Calculated properties

KBaHfBiO6 [F-43m], pressure: 12 GPa by PBEsol+D3(BJ)-ATM (remark: doubtful) => hole mass (harmonic mean over directions) 1.268 m_e
Pb3ZrTi2O9 [Cmmm] by DFT (PBEsol) => formation energy -2.44 eV per atom
BaTiV2O8 [I-4m2], at 3 GPa by DFT-LDA => volume 12.7 Å³ per atom
Li3Co4NbO8 [C2/m] by PBE+U => formation energy -1.97 eV per atom
half-Heusler titanium nickel tin by GW (G0W0@PBE) => theoretical band gap 0.71 eV
K2PtH4 [I4/mmm], -2.4% strain applied along the [100] axis by HSE06@PBE => theoretical band gap 3.81 eV
NaSn2As2 [R-3m] by DFT (PBE) => density of states within about 0.2 eV of the Fermi level 0.336 states/eV per atom
CoAgAl [F-43m] by EAM (force field) (remark: not the ground state; without LO-TO splitting) => highest zone-center phonon frequency 239 cm⁻¹
Cs4SnO4 [C2/c] by DFT (PBE) => theoretical smallest direct gap 2.402 eV
Ge4Se3S [Pc] by rev-vdW-DF2 => mean electron effective mass 0.24 electron masses
molybdenum trioxide-II by rVV10 => lattice constant a 3.945 Å, lattice constant b 3.715 Å, lattice constant c 7.246 Å, density 4.627 g/cm³, mean distance to the nearest neighbour 1.777 Å, β of the conventional cell 103.3 ° [experiment: a = 3.954, b = 3.687, c = 7.095 Å (on the paper's own axes); MoO3 (Pnma): density = 4.696 g/cm³ (299 K)]
SnSiO4 [P2] by HSE06@PBE => theoretical band gap 4.02 eV
germanium monosulfide, two-dimensional crystal, biaxial in-plane strain ε = +1% by DFT (PBE) => ionization potential 5.13 eV
barium iron niobate [P4/mmm], spin-polarized, FM by DFT (PBE) => density of states within about 0.4 eV of the Fermi level 0.204 states/eV per atom, spin polarisation near the Fermi level -42.47 %, largest spin moment on one atom 3.518 μB
calcium zirconate [Cm], (010) in-plane biaxial strain of -2.4% by rigid-ion Morse (force field) (remark: doubtful: it relaxed to a cell whose proportions differ from the given one's by over 8%) => energy relative to the unstrained cell 10.56 meV/atom, mean in-plane stress, positive in tension -5.242 GPa
Pt2Cu3Al3 [P-6m2] by DFT (PBEsol) => density of states within about 0.2 eV of the Fermi level 0.441 states/eV per atom